Experimentally, RuTi (Pm-3m) has a volume of 14.42 Å³/atom (diffraction). We ran DFT-PBEsol on B2 RuTi [Pm-3m] and found that its average volume per atom is 14 Å^3/atom.

When Mg3Al2SnO8 [Cm] is calculated with DFT-PBEsol, the formation enthalpy is -2.6 eV atom⁻¹.

In experiments on ZnS (F-43m), the highest zone-centre phonon is 277.5 cm⁻¹ (16 K, Raman scattering). When 8H-ZnS (started as P63mc (form 1)) is calculated with DFT-PBE (remark: without LO-TO splitting), the top zone-centre optical mode is 327 cm⁻¹.

We ran DFT-PBE on Na3CuI4 [P-43m] and found that its static relative permittivity is 5.

When CuCdZn2O4 [Amm2] is calculated with WC (remark: doubtful: it includes the strain energy of another functional's geometry), the formation enthalpy is -1.1 eV atom⁻¹.

We ran HSE06@PBE on GaAl2B3N6 [Cm] and found that its computed band gap is 5.6 eV.

When MgZnSe2 [P3m1] (+0.8% biaxial strain in the (0001) plane) is calculated with vdW-DF-cx, the average volume per atom is 25 Å^3/atom.

We ran DFT-PBEsol on Mg2SnSiN4 [I-4] (+3% biaxial strain in the (001) plane) and found that its total energy per atom referenced to zero strain is 8.475 meV per atom and its mean in-plane normal stress in the tension-positive convention is 3.614 GPa.

When pseudobrookite-type MgTi2O5 (-2% biaxial strain in the (100) plane) is calculated with DFT-PBE (remark: doubtful), the electron band mass is 1.75 m_0.

When CuIn [P-6m2] is calculated with DFT (r2SCAN), the average volume per atom is 18 Å^3/atom.

We ran PET-MAD-S 1.6+D3(BJ) (machine-learned potential) on HfSSe [C2/m] (at 4.5 GPa) and found that its average volume per atom is 22 Å^3/atom.

We ran MACE-MPA-0+D3(BJ) (machine-learned potential) on Bi2Sb2Se3Te3 [R3m] (-1% biaxial strain in the (0001) plane) and found that its average volume per atom is 30 Å^3/atom.

When Zn3Ga2O6 [R3m] (+2% biaxial strain in the (0001) plane, other dimensions held) is calculated with MACE-MPA-0 (machine-learned potential), the total energy per atom referenced to zero strain is 9.601 meV per atom and the mean in-plane normal stress in the tension-positive convention is 6.284 GPa.

When Ag2PbSnSe4 [I-4] (+1.12% shear strain between [110] and [001]) is calculated with DFT-PBE (remark: doubtful), the hole eff. mass (directional harmonic avg.) is 0.740 m_0.

When SnGeS2 [P4/mmm] is calculated with DFT (LDA), the average volume per atom is 21 Å^3/atom.

We ran DFT (r2SCAN) on ErCuSn [F-43m] and found that its magnetic moment per atom is 1.0 μ_B/atom.

We ran DFT-PBE on Pb4SSeTe2 [Pmm2] (+1.6% biaxial strain in the (001) plane) and found that its unit-cell parameter a is 4.533 Å, its lattice constant b is 6.500 Å, its c-axis lattice parameter is 8.881 Å, its calculated density is 7.584 g/cm³, its mean distance to the closest neighbouring atom is 3.102 Å and its longest S–neighbour distance in the first coordination sphere is 3.252 Å.

We ran DFT (LDA) on Sc2InAlO6 [P-6m2] and found that its hole eff. mass (directional harmonic avg.) is 1.260 m_0.

We ran PET-OMAD-S (machine-learned potential) on YAlGa2N4 [I-4] and found that its average volume per atom is 13 Å^3/atom.

When In2O [Pn-3m] is calculated with PBE+D3(BJ), the near-Fermi-level density of states (DOS, window half-width ≈ 0.2 eV) is 0.552 states/eV per atom, the elastic modulus C11 is 62.69 GPa, the elastic modulus C12 is 42.04 GPa and the elastic modulus C44 is -20.17 GPa.

Measurements on Fe (Im-3m) find a saturation moment per atom of 2.2 μB (bcc). We ran rev-vdW-DF2 on bcc Fe [Im-3m] and found that its magnetic moment per atom is 2.1 μ_B/atom.

We ran DFT-PBEsol on TiNbW2Co8 [P3m1] (+1.5% biaxial strain in the (11-20) plane) and found that its magnetic moment per atom is 0.2 μ_B/atom.

We ran MACE-MPA-0 (machine-learned potential) on AgTl4 [Im-3m] (at 2 GPa) and found that its arithmetic mean of the Voigt and Reuss shear moduli is 6.71 GPa, its E_Hill is 18.87 GPa, its elastic modulus C11 is 47.78 GPa, its elastic modulus C12 is 26.03 GPa, its elastic modulus C44 is 4.81 GPa and its Poisson's ratio (Voigt–Reuss–Hill average) is 0.406.

We ran hybrid DFT (HSE06) on CrBr2 [P-1] and found that its computed band gap is 2.9 eV.

We ran Stillinger-Weber (force field) on Cd3ZnSeTe3 [R3m] and found that its average volume per atom is 31 Å^3/atom.

When BiScO3 [R3m] is calculated with DFT-PBE, the calculated density is 6.624 g/cm³, the mean distance to the closest neighbouring atom is 2.067 Å, the unit-cell parameter a is 5.892 Å, the c-axis lattice parameter is 7.554 Å and the shortest Bi–X distance (X any atom) is 2.175 Å.

When unstrained Y3Al2 (P42/mnm) is measured, a = 8.239, c = 7.648 Å. When unstrained Y3Al2 (phase not stated) is measured, the density is 4.101 g/cm³ (X-ray density). When Y3Al2 [P4_2/mnm] (-1.2% uniaxial strain along [001]) is calculated with DFT-PBE, the unit-cell parameter a is 8.272 Å, the c-axis lattice parameter is 7.539 Å, the calculated density is 4.129 g/cm³, the mean distance to the closest neighbouring atom is 3.011 Å, the min. Y–1NN distance is 3.065 Å and the longest Y–neighbour distance in the first coordination sphere is 3.928 Å.

When FeCo2Pt4 [R-3m] is calculated with DFT-PBEsol, the average volume per atom is 14 Å^3/atom.

We ran WC on Pb2Si2Ge3C [Fmm2] and found that its N(E_F) is 0.341 states/eV per atom.

When NbW2CN2 [P-6m2] is calculated with AM05, the formation enthalpy is -0.8 eV atom⁻¹.

We ran DFT (r2SCAN) on Mn2InGaO5 [P6_3/mmc] and found that its highest spin magnetic moment among all atomic sites is 4.490 μB.

When Y2Ni3PCl [R3m] (+1% uniaxial strain along [0001]) is calculated with DFT-PBE, the unit-cell parameter a is 5.309 Å, the c-axis lattice parameter is 15.19 Å, the calculated density is 5.647 g/cm³, the mean distance to the closest neighbouring atom is 2.394 Å, the min. Y–1NN distance is 2.711 Å and the longest Y–neighbour distance in the first coordination sphere is 3.180 Å.